First-principles data

According to HSE06, LiMn2CuP2 (P-4m2) has a formation energy from the elements of -0.59 eV per atom.
According to r2SCAN+U, FrFeF3 (C2/m) has a formation energy from the elements of -2.71 eV per atom.
At the HSEsol level, RbLaHf2O6 (Amm2) shows a formation energy from the elements of -3.43 eV per atom.
Experimentally, TiO2 (I41/amd) has a formation enthalpy of -912.5 kJ/mol, or -3.152 eV/atom (anatase, 298 K). According to r2SCAN, anatase TiO2 (I41/amd) has a formation energy from the elements of -3.34 eV per atom.
At the HSE06 level, AuBaFSe (Cmme) shows a formation energy from the elements of -2.16 eV per atom.
At the r2SCAN level, Cl2LiNa (Pna21) shows a formation energy from the elements of -2.03 eV per atom.
According to PBE, Gd3PSe3 (R3c) has a formation energy from the elements of -1.80 eV per atom.
At the r2SCAN level, Zr2AuAl6 (Cmmm) (no spin) shows a formation energy from the elements of -0.40 eV per atom.
According to r2SCAN+rVV10, SbSi9 (P-3m1) has a formation energy from the elements of 0.03 eV per atom.
According to r2SCAN, MgSe4Zn3 (P-43m) has a formation energy from the elements of -0.99 eV per atom.
At the PBE level, B2CsF7 (Fdd2) shows a formation energy from the elements of -2.93 eV per atom.
Experiment gives Pt3Y (Pm-3m) a formation enthalpy of -348 kJ/mol (give or take 0.021, by direct synthesis calorimetry). At the PBE level, AuCu3-type Pt3Y shows a formation energy from the elements of -0.99 eV per atom.
At the r2SCAN+rVV10 level, BaBr4Pb (I41/amd) shows a formation energy from the elements of -1.76 eV per atom.
At the r2SCAN+rVV10 level, CoMnSe2 (R3m) shows a formation energy from the elements of -0.57 eV per atom.
According to r2SCAN+rVV10, ClCoS (R3m) has a formation energy from the elements of -0.71 eV per atom.
At the r2SCAN+U level, brownmillerite Ca2FeMnO5 shows a formation energy from the elements of -2.55 eV per atom.